First-principles data

| Formula | Symmetry | Method | Remark | Volume [Å³ per atom] | lab value |
|---|---|---|---|---|---|
| AlN | Fm3̄m | DFT (PBE) | - | 8.5 | AlN (P63mc): volume 10.43 Å³/atom (diffraction) |
| AuBeSb | P6₃mc | SevenNet-0 (machine-learned potential) | doubtful: it relaxed to a cell whose proportions differ from the given one's by over 8% | 20.8 | - |